Calculated properties

We ran HSEsol on tetragonal GaAg₂BSe₄ in I4̄, tetragonal (lattice parameters set to Ag₂InBSe₄ values) and found that its calculated Eg^dir is 1.569 eV.
When cubic Ta₂NaKO₆ in Fm3̄m, cubic (biaxially strained by -4.5% in the (001) plane) is calculated with B1WC, the calculated Eg^dir is 3.615 eV.
We ran BEEF-vdW on orthorhombic strontium pyroniobate (Sr₂Nb₂O₇) in Cmc2₁, orthorhombic and found that its calculated Eg^dir is 3.010 eV. As measured, it has a band gap of 4.1 eV ((110) layered perovskite).
We ran DD-r²SCANH on tetragonal yttrium vanadate (YVO₄) in I4₁/amd, tetragonal (pressurized to 6 GPa) and found that its calculated Eg^dir is 5.356 eV. When YVO4 (zircon, I41/amd) at ambient pressure is measured, the band gap is 3.8 eV (single crystal, optical absorption and reflectance).